DFT results

[SCAN+rVV10] ordered Cd0.75Zn0.25S in R-3m, #166, at 12 GPa: median optical transition energy E_med = 5.388 eV
[AM05] Ti3TaMn4 in C2/m, #12 (remark: doubtful: it includes the strain energy of another functional's geometry): energy difference ΔE with respect to the Pmmm ordered configuration = -2.527 meV/atom
[DFT (r2SCAN)] Hg3Zn4Te7 in R3m, #160, R3m order with 43% unlike pairs: volume = 31.5 Å3/atom
[DFT (r2SCAN)] BaHTeI in P63mc, #186: ΔHf = -1.23 eV atom⁻¹
[hybrid DFT (HSE06)] Ta3W3Ti2 in Immm: calculated electronic band gap = 0.00 eV
[DFT-PBEsol] NaHg2GaSe3S in Cm, on the lattice of AgHg2GaSe3S: calculated minimum direct band gap = 0.488 eV
[vdW-DF-cx] Ti3Cu in Pm-3m: density of states within about 0.2 eV of the Fermi energy = 1.668 states/eV per atom, Fermi velocity averaged over the Fermi surface = 1.672 10⁵ m/s
[SevenNet-0 (machine-learned potential)] MgCrCo2B4 in Pmmm: VRH shear modulus G = 85.23 GPa, modulus of elasticity (Hill average) = 228.6 GPa, Voigt-Reuss-Hill Poisson ratio ν_VRH = 0.341, polycrystalline longitudinal elastic wave velocity vl = 7.929 km s⁻¹, transverse elastic wave velocity in the polycrystal = 3.892 km s⁻¹, elastic-constant Debye temperature TD = 631.3 K
[MACE-MPA-0 (machine-learned potential)] Mo4CrSi3 in I4/mcm, #140: K0 = 264 GPa
[SevenNet-0 (machine-learned potential)] Ba2Ni4Zn3Ga in P-4m2, #115: elastic constant C11 = 91.41 GPa, elastic constant C12 = 37.10 GPa, elastic constant C13 = 51.99 GPa, elastic constant C33 = 79.15 GPa, elastic constant C44 = -95.25 GPa
[DFT (r2SCAN)] CaCrBr6 in R-3, #148: calculated electronic band gap = 0.00 eV
[OFR2] KPbTa2O6 in Fm-3m, -2% uniaxial strain along [110]: density of states within about 0.2 eV of the Fermi energy = 0.242 states/eV per atom
[MS2] Na3GaI4 in I4/mmm, #139, -1.5% uniaxial strain along [110]: calculated electronic band gap = 2.26 eV
[r2SCAN+rVV10] C6H22N2O6P2 in P21/c, #14 (remark: doubtful): hole effective mass mh* harmonically averaged over directions = 5.789 mₑ
[N12] GaNbF8 in Cmmm, #65 (remark: doubtful: it includes the strain energy of another functional's geometry): ΔHf = -2.89 eV atom⁻¹
[DFT-PBEsol] La6Bi3PSe2 in C2/m, #12: density of states within about 0.4 eV of the Fermi energy = 0.397 states/eV per atom
[DFT (r2SCAN)] AuCu3 in Pmm2, #25: K0 = 157 GPa; vs measured: AuCu3 (Pm-3m): bulk modulus 152 GPa
[DFT-PBEsol] ScAl2Ga2N5 in I-4m2, #119, -0.5% biaxial strain in the (001) plane: volume = 11.5 Å3/atom
[vdW-DF-cx] Cs2AgInCl6 double perovskite in Fm-3m: calculated electronic band gap = 0.87 eV
[DFT-PBEsol] PdAg2Se in Cmcm, #63, -2.25% biaxial strain in the (001) plane: density of states within about 0.2 eV of the Fermi energy = 0.147 states/eV per atom, E_strain = 7.471 meV/atom, direction-averaged in-plane stress σip (positive for tension) = -3.072 GPa
[MS-PBEl] C2N2Te3 in Pnma, #62: me* = 0.64 mₑ
[DFT (r2SCAN)] Mg4NiPtS8 in C2/m: volume = 19.4 Å3/atom
[MACE-MPA-0 (machine-learned potential)] AgPt7 in R-3m, #166, at 5 GPa: volume = 15.6 Å3/atom
[hybrid DFT (HSE06)] GdCuOSe in P4/nmm, #129: calculated electronic band gap = 2.34 eV
[r2SCAN-L] TiMn2S6 in C2/m, #12: magnetic moment per atom = 0.65 μ_B/atom
[vdW-DF] Na2CuF4 in P21/c, #14, -1.2% biaxial strain in the (010) plane: magnetic moment per atom = 0.14 μ_B/atom
[DFT (r2SCAN)] Cu4Cd2SiGeS8 in Amm2, #38: calculated minimum direct band gap = 1.024 eV
[DFT (LDA)] TaNb2WS8 in Imm2, #44, on the lattice of TaNb2WSe8: density of states within about 0.4 eV of the Fermi energy = 0.619 states/eV per atom
[r2SCANh] CsRb2AsO4 in I-42m, #121, on the lattice of CsK2AsO4: calculated electronic band gap = 5.11 eV
[SCAN] NaBe4P3 in R-3m, #166 (remark: doubtful: it includes the strain energy of another functional's geometry): ΔHf = -0.44 eV atom⁻¹
[PET-OMat-S (machine-learned potential)] Ti3MoCo2 in P-3m1, #164 (remark: without LO-TO splitting): highest Γ-point phonon frequency = 266 cm^-1
[DFT (r2SCAN)] Ag2ScInS4 in P2221, #17: ΔHf = -0.94 eV atom⁻¹